- NaAu3TiTe4 (P-43m, cubic): DD-RSH-CAM calculated widest gap near the Fermi level 1.615 eV, calculated gap between filled and empty levels 1.615 eV
- InGa3Al4As8 (Cm, monoclinic), Ge_As (site 5 of 8), 1 of 24 replaced: GGA-PBEsol (remark: doubtful) calculated widest gap near the Fermi level 0.423 eV
- Cs3MnI5 (I4/mcm, tetragonal), neutral I_i, 36 atoms per supercell: HSE06 hybrid DFT calculated widest gap near the Fermi level 2.766 eV, calculated gap between filled and empty levels 1.115 eV, net spin moment of the cell 19 μB, largest spin moment on one atom 4.592 μB
- Zr2SnS6 (P-3m1, trigonal), Te_S (site 3 of 3), 1 of 24 replaced: HSE06+D3 calculated widest gap near the Fermi level 1.132 eV, calculated gap between filled and empty levels 1.132 eV
- MgBi2O6 (P42/mnm), Sb substituting for Bi, 12.5% Sb: HISS calculated widest gap near the Fermi level 2.478 eV, calculated gap between filled and empty levels 2.478 eV [measured: undoped MgBi2O6 (trirutile, P42/mnm): band gap 1.61 eV]
- CsNaTiO3 (Cmcm, orthorhombic), Br_O (6-fold site), 1 of 24 replaced: HSE06 hybrid DFT calculated widest gap near the Fermi level 2.603 eV, calculated gap between filled and empty levels 2.351 eV, net spin moment of the cell 1 μB, largest spin moment on one atom 0.620 μB
- BaSrMnO4 (I4mm, tetragonal), Pb_Sr, 1 of 4 replaced: HSEsol calculated widest gap near the Fermi level 1.783 eV, calculated gap between filled and empty levels 1.783 eV, net spin moment of the cell 0.000 μB, largest spin moment on one atom 2.676 μB
- palladium sulfate (PdSO4) (C2/c, monoclinic), As_O (site 2 of 2), 1 of 32 replaced: DD-RSH-CAM calculated widest gap near the Fermi level 3.543 eV, calculated gap between filled and empty levels 3.543 eV, net spin moment of the cell 1 μB, largest spin moment on one atom 0.466 μB
- K2PdS2 (Immm, orthorhombic), Sb_Pd, 1 of 7 replaced: mBEEF calculated widest gap near the Fermi level 0.697 eV, calculated gap between filled and empty levels 0.697 eV
- strontium hexaboride (SrB6) (Pm-3m, cubic), Ba_Sr, 1 of 8 replaced: HSE06 hybrid DFT calculated widest gap near the Fermi level 0.365 eV, calculated gap between filled and empty levels 0.365 eV [measured: undoped SrB6 (cubic hexaboride (CaB6 type), Pm-3m): band gap 1.0 eV (20 K, ARPES)]
- B3N2P (C222, orthorhombic): HISS calculated widest gap near the Fermi level 3.054 eV, calculated gap between filled and empty levels 3.054 eV
- LaAgOSe (P4/nmm, tetragonal), neutral La_i, 32 atoms per supercell: DD-r²SCANH calculated widest gap near the Fermi level 2.175 eV, calculated gap between filled and empty levels 0.000 eV, net spin moment of the cell 3 μB, largest spin moment on one atom 0.300 μB
- CsNa2CuO2 (I4/mmm): GGA-PBEsol calculated widest gap near the Fermi level 1.831 eV, calculated gap between filled and empty levels 1.831 eV
- In2Ga5P7 (Cm, monoclinic): HSE06 hybrid DFT calculated widest gap near the Fermi level 2.173 eV, calculated gap between filled and empty levels 2.173 eV
- Cd2ZnTe3 (P1, triclinic), Se_Te (site 6 of 6), 1 of 12 replaced: r2SCAN meta-GGA calculated widest gap near the Fermi level 1.120 eV, calculated gap between filled and empty levels 1.120 eV
- alpha-tin monosulfide (Pnma, orthorhombic), Ir_Sn, 1 of 16 replaced: DFT-LDA (remark: doubtful) calculated widest gap near the Fermi level 0.427 eV [measured: undoped SnS (orthorhombic, Pnma): band gap 1.08 eV (single crystal, 300 K, indirect, optical absorption)]
- K3MnH5 (I4/mcm): r2SCAN meta-GGA (remark: not the ground state) calculated widest gap near the Fermi level 2.553 eV, calculated gap between filled and empty levels 2.553 eV
- SrTaNO2 (I4cm), La substituting for Sr, 1 in 8: HSE06 hybrid DFT calculated widest gap near the Fermi level 2.424 eV, calculated gap between filled and empty levels 0.000 eV [measured: undoped SrTaNO2 (perovskite, I4/mcm): optical gap 2.1 eV (powder, from absorption onset wavelength, diffuse reflectance)]
- Tl2PdBr4 (P4/mmm, tetragonal): r²SCAN0 (remark: doubtful) calculated widest gap near the Fermi level 2.642 eV
- Cd5ZnSe4Te2 (Cm, monoclinic), neutral Vac_Se (site 1 of 4), 36 atoms per supercell: r2SCAN meta-GGA calculated widest gap near the Fermi level 1.330 eV, calculated gap between filled and empty levels 1.330 eV
- K4BaU3O12 (Im-3m, cubic), N_O (next to 2 U), 1 of 24 replaced: HSE06 hybrid DFT calculated widest gap near the Fermi level 1.562 eV, calculated gap between filled and empty levels 1.500 eV, net spin moment of the cell 1 μB, largest spin moment on one atom 0.566 μB
- InAl7P2As6 (R3m, rhombohedral): DFT-LDA calculated widest gap near the Fermi level 1.396 eV, calculated gap between filled and empty levels 1.396 eV
- Li3AlGa2O6 (C2/m, monoclinic), Pb_Li (site 2 of 2), 1 of 12 replaced: DFT-LDA calculated widest gap near the Fermi level 3.157 eV, calculated gap between filled and empty levels 0.000 eV
- AgSeF5 (Cc, monoclinic), Cl_F (site 5 of 5), 5% Cl substitution: DSH calculated widest gap near the Fermi level 6.582 eV, calculated gap between filled and empty levels 6.582 eV
- Li6CoO4 (P4_2/nmc, tetragonal): mBJ calculated widest gap near the Fermi level 4.338 eV, calculated gap between filled and empty levels 4.338 eV
- RbLiCrO4 (P31c, trigonal), F_O (5-fold site), 12.5% F substitution: HSE06 hybrid DFT (remark: doubtful: the run may have ended in a false, metastable or unconverged electronic or spin state) calculated widest gap near the Fermi level 2.798 eV, calculated gap between filled and empty levels 0.000 eV, largest spin moment on one atom 1.120 μB
- Al4PAs3 (P3m1, trigonal), Si_As (site 2 of 3), 1 of 12 replaced: r²SCAN+D4 (remark: doubtful: the moment doesn't fit the electron count, so bands are partly filled on this k-mesh) calculated widest gap near the Fermi level 1.536 eV, calculated gap between filled and empty levels 0.000 eV
- Mg7ZnO8 (P4/mmm), Ca substituting for Mg (site 4 of 4), 1 in 28: HSE06 hybrid DFT calculated widest gap near the Fermi level 4.893 eV, calculated gap between filled and empty levels 4.893 eV
- reidite (zirconium silicate) (I4_1/a, tetragonal), C_O, 1 of 16 replaced: HSE06 hybrid DFT calculated widest gap near the Fermi level 2.229 eV, calculated gap between filled and empty levels 2.229 eV, net spin moment of the cell 2 μB, largest spin moment on one atom 0.934 μB [measured: undoped ZrSiO4 (phase not stated): band gap 6.5 eV (approximate)]
- BPSe4 (I-4, tetragonal): HSE06 hybrid DFT calculated widest gap near the Fermi level 2.038 eV, calculated gap between filled and empty levels 2.038 eV
- AgTlSn2Cl6 (P1), Pb substituting for Sn (3-fold site), 1 in 6: WC calculated widest gap near the Fermi level 2.468 eV, calculated gap between filled and empty levels 2.468 eV
- Sr2MnS2F2 (P-4m2, tetragonal), Cr_Mn, 1 of 4 replaced: EV93 calculated widest gap near the Fermi level 1.200 eV, calculated gap between filled and empty levels 0.183 eV